{"formula": "Au1 Cl1 I1 K1", "sg": "Cm", "xc": "DSH", "calculated energy gap [eV]": 6.20}
{"formula": "Ba3Sc4O9", "sg": "R3", "case": "on the lattice of Ba3Y4O9", "xc": "DFT-HSE06", "calculated energy gap [eV]": 4.81}
{"formula": "strontium aluminum sulfide (SrAl2S4)", "sg": "I422", "xc": "DFT-HSE06", "calculated energy gap [eV]": 4.97}
{"formula": "vacancy-ordered double perovskite Cs2TeBr6", "xc": "DD-r2SCANH", "calculated energy gap [eV]": 3.70, "measured": "optical gap 1.9 eV (powder, absorption edge)"}
{"formula": "Hf1 S6 Si2", "sg": "P-31m", "xc": "r2SCAN+rVV10", "calculated energy gap [eV]": 1.31}
{"formula": "zincblende Si0.5Ge0.5", "case": "+3.6% uniaxial strain along [001]", "xc": "DD-RSH-CAM", "calculated energy gap [eV]": 0.78, "measured": "Si0.5Ge0.5 (alloy, amorphous): optical gap 1.45 eV (film, hydrogenated a-Si,Ge:H, about 50 at.% Ge, glow discharge, Tauc plot)"}
{"formula": "potassium gallium indium oxide (K2GaInO4)", "sg": "P2/m", "xc": "DD-RSH-CAM+SOC", "calculated energy gap [eV]": 5.56}
{"formula": "In2Si2O7", "sg": "C2/m", "case": "-2.4% uniaxial strain along [010], other dimensions held", "xc": "rev-vdW-DF2", "calculated energy gap [eV]": 3.10}
{"formula": "ordered ZnS0.25Se0.75", "sg": "P-43m", "case": "at 2 GPa", "xc": "DFT-HSE06", "calculated energy gap [eV]": 2.72}
{"formula": "Ta4CuAl3", "sg": "P3m1", "xc": "HISS+SOC", "calculated energy gap [eV]": 0.00}
{"formula": "Bi1 Br1 Ca1 S2", "sg": "C2/m", "xc": "DFT-HSE06", "calculated energy gap [eV]": 2.72}
{"formula": "cadmium selenide (CdSe)", "sg": "R3m", "xc": "DFT-HSE06", "calculated energy gap [eV]": 1.52, "measured": "CdSe (phase not stated): band gap 1.83 eV (single crystal, 80 K, direct)"}
{"formula": "As1 Ga2 In2 Sb3", "sg": "P3m1", "case": "+3% biaxial strain in the (0001) plane, other dimensions held", "xc": "DFT-HSE06", "calculated energy gap [eV]": 0.00}
{"formula": "B19 TiNi", "sg": "Pmma", "xc": "HISS", "calculated energy gap [eV]": 0.00, "measured": "TiNi (phase not stated): band gap 0 eV (metallic, no gap)"}
{"formula": "Sr-Au-In compound SrAu4In", "sg": "F-43m", "xc": "DFT-HSE06", "calculated energy gap [eV]": 0.00}
{"formula": "ZrZnSn2", "sg": "P4/mmm", "case": "on the lattice of ZrZnAl2", "xc": "DFT-HSE06", "calculated energy gap [eV]": 0.00}